Computed values

With DFT (LDA), we obtain for Cd2Ru3O8 (C2/m) a theoretical band gap of 0.0 eV.
Calculations on Au3 Ba8 Cu3 Zn2 (P1) with HSEsol yield a theoretical band gap of 0.0 eV.
Experimentally, unstrained TiRh3 (Pm-3m) has a band gap of 0 eV (a metal, no gap). With DFT-HSE06, we obtain for TiRh3 (Pm-3m) (+3.6% biaxial strain in the (110) plane) a theoretical band gap of 0.0 eV.
With PBEsol+DMFT, we obtain for As1 Cu1 Pd1 Sb1 Sr1 (P4/nmm) a theoretical band gap of 0.0 eV.
With DFT-HSE06, we obtain for Al2 Ga3 P4 Sb1 (Imm2) (biaxial ε∥ = +1.5%, (001) plane) a theoretical band gap of 1.5 eV.
With DFT-HSE06, we obtain for Pb5 S2 Se2 Te1 (C2/m) a theoretical band gap of 0.9 eV.
Calculations on Mg2CdZnO4 (P3m1) (+2.4% biaxial strain in the (0001) plane, other dimensions held) with GW (G0W0@r2SCAN) yield a theoretical band gap of 2.3 eV.
With HSE06+D3(BJ), we obtain for Nb3 S4 Se4 Ti1 (P3m1) (at 4.5 GPa) a theoretical band gap of 0.0 eV.
Calculations on Al3 Fe5 (Cmmm) (-1.5% [001] uniaxial strain) with WC yield a theoretical band gap of 0.0 eV.
With rVV10, we obtain for B1 Ga1 N1 Sb1 (Cmm2) (lattice fixed to that of GaBNAs) a theoretical band gap of 0.0 eV.
Calculations on Ga3AlN3P (R3m) (-1.5% biaxial strain in the (0001) plane) with DFT-PBEsol (remark: doubtful: the gap is so narrow that the bands may be crossed or inverted) yield a theoretical band gap of 0.1 eV.
Experimentally, WS2 (P-6m2) has an optical gap of 1.97 eV (film, 1 layer, optical absorption edge). With r2SCAN+D3(BJ), we obtain for WS2 (tungsten disulphide) (P-6m2) (biaxial ε∥ = +1.5%, (0001) plane) a theoretical band gap of 1.0 eV.
With DD-RSH-CAM, we obtain for C5H8F4N2O (C2/c) (at 1 GPa) a theoretical band gap of 9.9 eV.
With DFT-HSE06, we obtain for Al2 In4 P1 Sb5 (P3m1) a theoretical band gap of 0.0 eV.
With rVV10, we obtain for Hf1 S1 Se2 Ta1 Te1 (Pm) (biaxial ε∥ = +2.4%, (001) plane) a theoretical band gap of 0.0 eV.
Calculations on Ge1 Ni1 Rh1 Si3 (Pm) with DFT (LDA) yield a theoretical band gap of 0.0 eV.